DFT results

indium monobromide (space group Cmcm), two-dimensional structure, number of layers: 2 | vdW-DF2 | valence band maximum below the vacuum level: 5.33 eV
alpha-GeSe (space group Pnma), sheet, 4 layers | DFT-LDA | electron affinity: 4.00 eV [measured: GeSe (Pnma): electron affinity 4.27 eV (ionisation energy less the band gap)]
Ga₂HfMoO₈ (space group Cm) | PET-OMat-S+D3(BJ) (machine-learned potential) | atomic volume: 12.8 Å3/atom
Mg₃Zn₂O₅ (space group R-3m), neutral Zn vacancy, 40-atom supercell, referenced to the pure elements | r2SCAN+D3(BJ)-ATM (remark: doubtful: it includes the strain energy of another functional's geometry) | E_f: 5.57 eV
WMo₂S₆ (space group Cm), two-dimensional structure, number of layers: 2 | HSE06@PBE | calculated smallest direct gap: 2.197 eV
Ba₂TiSnO₆ (space group P4/mmm) | DFT (PBE) | atomic volume: 13.9 Å3/atom
ScAl₃O₆ (space group Cm) | DFT (r2SCAN) | atomic volume: 9.6 Å3/atom
Cd3HgTe4 (space group Pm), neutral Hg vacancy, 32-atom cell, from the pure elements | DFT (PBEsol) | E_f: 1.87 eV